Simulation summary

Co9ZnGa2 (P4/mmm), -3% biaxial strain in the (001) plane
functional: DFT (PBEsol)
density of states within about 0.4 eV of the Fermi energy: 1.431 states/eV per atom
spin polarization around the Fermi energy: -70.74 %
highest spin magnetic moment among all atomic sites: 1.522 μ_B
avg. in-plane stress (+ = tension): -5.243 GPa

α-Y2Si2O7 (P-1), -1% uniaxial strain along [001]
functional: DFT (PBEsol)
total (electronic + ionic) dielectric constant: 13.5

In₂Al₂NAs₃ (Pmm2), +2% uniaxial strain along [001]
functional: r2SCAN meta-GGA
cell volume per atom: 21.8 Å^3/atom

C₂₀H₁₇ClN₂O₄ (P1)
functional: r2SCAN+D3(BJ)
theoretical minimum direct band gap: 3.418 eV

BaBi2Nb2O9 (I4/mmm)
functional: HSE06+D3(BJ)
theoretical minimum direct band gap: 3.229 eV
median energy of optical excitations: 7.618 eV

niobium disulfide (NbS₂) (R-3m)
functional: HISS
theoretical bandgap: 0.00 eV
lab value: NbS2 (2H, P63/mmc): band gap = 0 eV (a metal, no gap)

C₆H₁₀Br₂N₂Pt (P2₁/c), at 4 GPa
functional: HSE06+D3
D_calc: 3.798 g/cc
⟨d_NN⟩: 1.260 Å
shortest Br nearest-neighbour distance: 2.274 Å
longest Br–X distance (X = first-shell neighbor): 2.429 Å
volumetric strain: -19.20 %

In₂Ga₂NAs₃ (P3m1)
functional: SevenNet-l3i5 (machine-learned potential)
heat of formation: 0.00 eV per atom

RbReF₆ (R-3m)
functional: r2SCAN meta-GGA
heat of formation: -2.57 eV per atom

In₂B₃N₅ (I-4m2)
functional: MACE-MPA-0 (machine-learned potential)
remark: doubtful: the cell is unstable against strain in DFT
Hill shear modulus: 42.45 GPa
VRH-averaged elastic modulus E: 120.4 GPa
C11: 491.5 GPa
C12: 114.5 GPa
C13: 167.1 GPa
C33: 339.4 GPa

Y₃FeGa₅ (P-62m)
functional: HSE06 hybrid DFT
total magnetic moment per atom: 0.34 Bohr magnetons per atom

Mg₆GeO₈ (Fm-3m), -1.6% biaxial strain in the (001) plane
functional: DFT (PBEsol)
cell volume per atom: 9.7 Å^3/atom

Ag₂CuGeSe₄ (I-4)
functional: DFT (PBEsol)
density of states within about 0.2 eV of the Fermi energy: 0.626 states/eV per atom

Ta₃Sb₂ (R-3m)
functional: MACE-MPA-0 (machine-learned potential)
cell volume per atom: 20.6 Å^3/atom

Cu2HgSnSeTe3 (Cm)
functional: SevenNet-0 (machine-learned potential)
lowest q = 0 optical phonon frequency ν_opt (minus sign if imaginary): 35.45 1/cm

SrPd₂In (P6₃/mmc)
functional: WC
remark: doubtful: it includes the strain energy of another functional's geometry
heat of formation: -0.65 eV per atom

Co₃Ag₄Cu (P2/m)
functional: MS1
density of states within about 0.2 eV of the Fermi energy: 0.408 states/eV per atom
spin polarization around the Fermi energy: -33.55 %
highest spin magnetic moment among all atomic sites: 2.150 μ_B

Y₃Si₇ (Cmmm)
functional: r2SCAN meta-GGA
cell volume per atom: 19.1 Å^3/atom

ZnAlSbSe (R3m)
functional: r2SCAN meta-GGA
K_0: 56 GPa

HfNb₃Co₈Al₄ (Pm-3m)
functional: DFT (PBEsol)
density of states within about 0.4 eV of the Fermi energy: 0.578 states/eV per atom
spin polarization around the Fermi energy: 19.35 %
highest spin magnetic moment among all atomic sites: 0.912 μ_B

In₅GaAs₃Sb₃ (Pmm2), -0.75% biaxial strain in the (100) plane
functional: r2SCAN meta-GGA
remark: doubtful
k (589 nm): 1.143

TaWN₂ (P-3m1)
functional: revTPSS
theoretical bandgap: 0.00 eV

Mg₂Ti₂Ir₂InAl (P-4m2), +0.5% biaxial strain in the (001) plane
functional: r2SCAN meta-GGA
theoretical bandgap: 0.92 eV

Ta₂CoNiSi₄ (Pm)
functional: HSE06 hybrid DFT
heat of formation: -0.37 eV per atom

Cr₂Ir (Fd-3m), +0.5% biaxial strain in the (001) plane
functional: TM
density of states within about 0.2 eV of the Fermi energy: 0.740 states/eV per atom
strain energy per atom: 0.965 meV/atom
avg. in-plane stress (+ = tension): 2.559 GPa

AlB₅N₃As₃ (Amm2)
functional: HSE06 hybrid DFT
density of states within about 0.4 eV of the Fermi energy: 0.153 states/eV per atom

LiNi₂Al (P4/mmm)
functional: DFT-LDA
heat of formation: -0.36 eV per atom

Ba₃BiAs₄ (Immm)
functional: optB88-vdW
Hill shear modulus: 17.86 GPa
VRH-averaged elastic modulus E: 46.37 GPa
VRH Poisson's ratio: 0.298
polycrystalline longitudinal sound velocity: 3.366 km s⁻¹
speed of sound (shear waves, polycrystal): 1.805 km s⁻¹
θ_D^el: 183.7 K

VMn₂Ge (P4/mmm)
functional: PBEsol+DMFT
largest lasting magnetic moment of any d shell in the paramagnetic regime: 0.545 μ_B
largest equal-time local magnetic moment of any d shell: 1.968 μ_B
effective mass enhancement: 1.681

Nb₃In (Pm-3n), +1% biaxial strain in the (001) plane
functional: r2SCAN meta-GGA
density of states within about 0.2 eV of the Fermi energy: 1.474 states/eV per atom
strain energy per atom: 2.397 meV/atom
avg. in-plane stress (+ = tension): 2.279 GPa

tantalum diselenide (TaSe₂) (Fmm2), -1% biaxial strain in the (010) plane
functional: optB88-vdW
cell volume per atom: 22.8 Å^3/atom
lab value: unstrained TaSe2 (P63/mmc): volume = 21.67 Å³/atom (diffraction)

OsSbP (Pmn2₁)
functional: mTASK
hole effective mass m_h* harmonically averaged over directions: 0.784 m₀